1. GeSi (space group R3m, rhombohedral), under biaxial strain of +1% in the (11-20) plane: PBE (remark: doubtful) electron band mass 0.28 m_0
2. CdSSeZn (space group P3m1, trigonal), under biaxial strain of +1.5% in the (11-20) plane: r²SCAN strain component in the direction normal to (11-20) -1.431 %
3. Pt6Au5Zn (space group P-6m2), +0.8% biaxial strain in the (10-10) plane: PBEsol unit cell dimension c 28.24 Å, calculated density 19.43 g/cm³, nearest-neighbor distance averaged over all atoms 2.735 Å, shortest Pt–neighbor distance in the first coordination shell 2.614 Å, maximum first-shell bond length around platinum 2.929 Å, strain component in the direction normal to (10-10) -0.738 %
4. LaB6 (space group Pm-3m): PBEsol formation energy -0.56 eV per atom [expt.: formation enthalpy = -0.592 eV/atom (cubic hexaboride)]
5. GeC3O8 (space group C2): MACE-MPA-0 (machine-learned potential) formation energy -1.16 eV per atom
6. HfTi4NbC6 (space group P3m1): LDA (VWN) calculated energy gap 0.00 eV
7. CrN2Ti (space group P3m1, trigonal), uniaxial strain ∥ [0001]: +0.75%: PBE magnetic moment per atom 0.55 μB per atom
8. Sr2InTaO6 (space group P4/mmm): MACE-MPA-0 (machine-learned potential) (remark: without LO-TO splitting) highest-frequency Γ mode without LO–TO splitting 777 1/cm
9. lanthanum niobate (space group P-4m2, tetragonal): r²SCAN (remark: doubtful) hole conductivity effective mass (directional harmonic mean) 5.944 m_0
10. delafossite silver indium oxide: PBEsol lattice parameter a 3.286 Å, unit cell dimension c 18.82 Å, calculated density 7.213 g/cm³, nearest-neighbor distance averaged over all atoms 2.090 Å [expt.: a = 3.277, c = 18.878 Å (diffraction)]
11. L11 CuNi (space group R-3m, rhombohedral), uniaxial strain ∥ [0001]: -1.5%: MEAM (force field) strain-induced change in total energy 2.149 meV per atom, uniaxial stress (+ tensile, − compressive) -4.048 GPa
12. Sb2Se2Te (space group R-3m, rhombohedral), under biaxial strain of +2% in the (0001) plane: LDA V/N 27.8 Å³/atom [expt.: unstrained Sb2Se2Te (R3m): volume = 28.79 Å³/atom (diffraction)]
13. NbV3O8 (space group Pmmm): PBEsol calculated energy gap 0.00 eV
14. MoW3 (space group Pm-3n, cubic): PBEsol formation energy 0.11 eV per atom
15. Li5O5Sb (space group C2/m, monoclinic), uniaxial strain ∥ [001]: -1.5%: PBE V/N 10.3 Å³/atom [expt.: unstrained Li5O5Sb (C2/m): volume = 9.64 Å³/atom (diffraction)]
16. zinc-blende gallium arsenide, applied [110]–[001] shear of +4.5%: GW (G₀W₀@PBE) calculated energy gap 0.82 eV [expt.: unstrained GaAs (sphalerite, F-43m): band gap = 1.42 eV (298 K)]
17. Ge2Ni5Ru3Si2 (space group P3m1, trigonal), under biaxial strain of +1.6% in the (0001) plane: PBEsol electronic density of states near the Fermi level (within about 0.4 eV) 0.640 states/eV per atom, strain-induced change in total energy 7.885 meV per atom, average of the two in-plane principal stresses (tension taken as positive) 6.602 GPa
18. Co3Ge3PtSi (space group Pm, monoclinic): SevenNet-l3i5 (machine-learned potential) Hill shear modulus 35.81 GPa, E_VRH 99.82 GPa
19. Cu2MgTe4Ti (space group I-4, tetragonal): PBE calculated density 5.020 g/cm³, nearest-neighbor distance averaged over all atoms 2.640 Å, lattice parameter a 6.191 Å, unit cell dimension c 12.25 Å, ⟨d⟩ from the Ti site to its 4 NNs 2.652 Å
20. nickel phosphorus trisulfide (space group C2/m, monoclinic), applied [100]–[010] shear of +2.25%: LDA (remark: doubtful: the gap is so narrow that the bands may be inverted) electron band mass 1.08 m_0
21. AlGaN5Sc3 (space group R3m, rhombohedral): LDA (remark: doubtful: it includes the strain energy of another functional's geometry) formation energy -1.72 eV per atom
22. AsGaInSb (space group Pmm2, orthorhombic): PBEsol bulk modulus 53 GPa
23. lead selenite, ultrathin sheet: PBEsol electron band mass 1.07 m_0
24. CuScSe4Zn2 (space group I-42m, tetragonal), under biaxial strain of -3% in the (001) plane: HSE06 calculated energy gap 2.38 eV